{"formula": "RuAu7", "sg": "Fm-3m", "case": "fixed RuIr7 cell", "xc": "HSE06 hybrid DFT", "calculated electronic band gap [eV]": 0.00}
{"formula": "CaGdPTe", "sg": "R3m", "xc": "r2SCAN meta-GGA", "total magnetic moment per atom [μB per atom]": 1.75}
{"formula": "Y2CoPd3", "sg": "R-3m", "xc": "DFT (PBEsol)", "volume per atom [Å3/atom]": 17.3}
{"formula": "V2CoNi2Si4", "sg": "P3m1", "xc": "PET-OMat-S (machine-learned potential)", "remark": "without LO-TO splitting", "highest-frequency Γ mode without LO–TO splitting [cm-1]": 353}
{"formula": "PdAuSb4", "sg": "P4/mmm", "xc": "PET-OMat-S (machine-learned potential)", "Hill shear modulus [GPa]": 11.13, "polycrystalline Young's modulus (Hill) [GPa]": 31.83, "elastic constant C11 [GPa]": 92.01, "elastic constant C12 [GPa]": 71.88, "elastic constant C13 [GPa]": 61.50, "elastic constant C33 [GPa]": 102.0}
{"formula": "uranium dodecaboride", "sg": "Fm-3m", "xc": "r2SCAN-L", "volume per atom [Å3/atom]": 7.9, "measured": "volume = 8.01 Å³/atom (diffraction)"}
{"formula": "Hf3Cr2In3", "sg": "Immm", "case": "AFM, alternating (110) planes", "xc": "HSE06 hybrid DFT", "calculated electronic band gap [eV]": 0.00}
{"formula": "Y2Mo2O7 pyrochlore", "case": "(001) in-plane biaxial strain of +2%, no out-of-plane cell relaxation", "xc": "HSE06 hybrid DFT", "total magnetic moment per atom [μB per atom]": 0.36}
{"formula": "BaAg2GeSe4", "sg": "I-42m", "xc": "DFT (PBEsol)", "E_f [eV/atom]": -0.68}
{"formula": "Cd3ZnS4", "sg": "R-3m", "xc": "HSE06 hybrid DFT", "calculated electronic band gap [eV]": 1.08}
{"formula": "TaTi4W5", "sg": "P4/mmm", "xc": "EAM (force field)", "elastic constant C44 [GPa]": 123.8, "Poisson's ratio (Hill)": 0.310, "longitudinal sound speed in the polycrystalline material [km s⁻¹]": 5.302, "polycrystalline transverse sound velocity [km s⁻¹]": 2.782, "elastic-constant Debye temperature TD [K]": 362.9}
{"formula": "TbPt4Au", "sg": "F-43m", "xc": "PBEsol+SOC", "near-Fermi-level density of states (DOS, window half-width ≈ 0.2 eV) [states/eV per atom]": 1.711, "largest on-site spin moment [μ_B]": 5.780, "highest atom-resolved orbital moment mL in absolute value [μ_B]": 1.601}
{"formula": "TiNiCo2", "sg": "P4/mmm", "case": "at 2.5 GPa", "xc": "rMS-RPBEl", "volume per atom [Å3/atom]": 11.4}
{"formula": "IrIn2", "sg": "Fm-3m", "case": "fixed IrPb2 cell", "xc": "DFT (PBEsol)", "compression modulus [GPa]": 61}
{"formula": "Zr4Ti2TaBi", "sg": "Amm2", "xc": "HSE12s", "near-Fermi-level density of states (DOS, window half-width ≈ 0.2 eV) [states/eV per atom]": 0.838}
{"formula": "Ir5GaAl4", "sg": "P4/mmm", "xc": "DFT (PBEsol)", "compression modulus [GPa]": 246}